DFT results

Formula & Symmetry & measured & Functional & Result \\
\hline
YScO$_2$Se & #11 & - & r²SCAN shifted to the HSE06 gap & n (λ = 589 nm, E nearly ⊥ bc) 2.30; n$_b$(589 nm) 2.34; refractive index at 5° from [001] at a wavelength of 589 nm 2.47 \\
YPd$_5$Sn & #123 & - & r2SCAN & elastic constant C$_{11}$ 175 GPa; elastic constant C$_{12}$ 110 GPa; elastic constant C$_{13}$ 116 GPa; elastic constant C$_{33}$ 178 GPa; elastic constant C$_{44}$ 63.4 GPa; elastic constant C$_{66}$ 61.2 GPa \\
RaMg$_2$(AsO$_4$)$_2$ & #148 & - & r2SCAN & conduction-band density-of-states effective mass 0.42 m₀; 300 K effective density of conduction-band states N$_C$ 6.9e+18 per cm³; ΔE to next CB 1.73 eV; effective hole mass 3.1 m₀; effective hole mass for density of states calculations 5.0 m₀; hole effective density of states (Nv) at 300 K 2.8e+20 per cm³ \\
CsGdMgTe$_3$ & #63 & - & r²SCAN+rVV10 & Gd-projected spin moment magnitude from a calculation with spin-orbit coupling 7.00 Bohr magnetons \\
Fe$_3$CuSb$_{12}$ & #148 & - & r2SCAN & cell volume per atom 24.0 Å^3/atom \\
MnS$_2$ & #227 & - & r2SCAN & unscreened plasma frequency 0.21 eV; RMS Fermi velocity 1.54 ×10⁵ m/s; spin polarization P of the electric current -60 % \\
Na$_3$ScBr$_6$ & #163 & volume = 29.78 Å³/atom (diffraction) & r²SCAN+rVV10 & cell volume per atom 29.0 Å^3/atom \\
BaNiSn$_2$Ge & #107 & - & r2SCAN & Ba-site V$_{zz}$ 3.35 ×10²¹ V/m²; electric field gradient asymmetry η at the barium nucleus 0.00; magnitude of the Ba quadrupole coupling constant 19.1 MHz; highest Ba NQR frequency 9.55 MHz; Ni-site V$_{zz}$ -1.54 ×10²¹ V/m²; electric field gradient asymmetry η at the nickel nucleus 0.00 \\